crystal & space group & case & method & remark & result & observed \\
\hline
inverse spinel manganese cobaltite & Imma & - & r²SCAN+U & - & volume 10.4 Å3/atom & - \\
RbTaCl6 & C2/c & - & rev-vdW-DF2 & - & net spin moment 0.00 μ_B/atom & - \\
strontium rhodium tantalum oxide Sr₂RhTaO₆ & P2₁/c & - & DFT-PBE & - & volume 12.8 Å3/atom & - \\
BaCu2O4 & Cmmm & - & DFT-r2SCAN & - & mass per unit volume 4.76 g/cm^3; decomposition energy (negative if stable) 43 meV atom⁻¹; E_coh per atom 4.43 eV atom⁻¹ & - \\
lithium copper protactinium oxide LiCuPaO₄ & Imma & - & DFT-r2SCAN & the magnetic order is undecided & maximum magnetic moment on an individual atom 0.65 Bohr magnetons; magnetisation μ_0M 0.13 T; energy by which FM order is favored over the best competing order 0.0 meV per magnetic atom & - \\
GePO₂F₅ & I2₁2₁2₁ & - & DFT-r2SCAN & - & formation energy -2.49 eV atom⁻¹ & - \\
Be₃P₂ (beryllium phosphide) & P4₂/nmc & - & DFT-r2SCAN & - & formation energy -0.33 eV atom⁻¹ & - \\
Cr2MnFeP4 & Cc & - & DFT-r2SCAN & - & computed energy gap 0.00 eV & - \\
tungsten molybdenum rhenium carbide W₃Mo₂Re₂C₇ & C2 & - & DFT-PBE & - & K_0 386 GPa & - \\
MnCrTeSeI & Pnma & - & r²SCAN+rVV10 & - & volume 26.0 Å3/atom & - \\
manganese zirconium vanadium oxide MnZrV₂O₈ & I4̄ & - & r²SCAN+U & - & computed smallest valence-to-conduction band separation at the same k-point 2.23 eV & - \\
samarium zirconium sulfide Sm₂ZrS₅ & Pnma & - & DFT-r2SCAN & - & formation energy -2.21 eV atom⁻¹ & - \\
Sr3Sc2Si3O12 & Ia-3d & - & DFT-r2SCAN & - & net spin moment 0.00 μ_B/atom & - \\
TlF₃ (thallium(III) fluoride) & Pm3̄m & - & DFT-r2SCAN & - & shear modulus μ 26 GPa; Young's modulus 70 GPa & - \\
SmBi2O4I & P4/mmm & - & r²SCAN+rVV10 & - & volume 18.7 Å3/atom & volume 18.60 Å³/atom (diffraction) \\
cubic CsFeO₂ & - & element: Fe & PBEsol+U+V & - & average Hubbard interaction ⟨U⟩ by the linear-response (LR) method 6.83 eV; linear-response inter-site V averaged over the ligands 1.96 eV; d character of the VBM (PBEsol+U+V) 10 % & - \\
zirconium antimonide ZrSb & P6₃/mmc & non-spin-polarized & DFT-r2SCAN & - & computed energy gap 0.00 eV & - \\
yttrium iron phosphide YFe₂P₂ & I4/mmm & - & DFT-r2SCAN & - & net spin moment 0.00 μ_B/atom & - \\
C₃N₃Br₃ & C2/c & - & r²SCAN+rVV10 & - & volume 18.5 Å3/atom & - \\
Lu2RhAuSb2 & I-42d & - & DFT-PBE & - & formation energy -0.91 eV atom⁻¹ & - \\
Mn3Pd2F10 & Pnnm & - & r²SCAN+U & - & formation energy -2.35 eV atom⁻¹ & - \\
CaTa₂O₆ (calcium metatantalate) & P3̄1m & non-spin-polarized & DFT-PBE & - & formation energy -2.99 eV atom⁻¹ & - \\
Eu₂O₂S & P3̄m1 & - & r²SCAN+rVV10 & - & volume 17.4 Å3/atom & - \\
intermetallic Li₁₇Sr₂ & C2/m & - & DFT-r2SCAN & - & volume 25.1 Å3/atom & - \\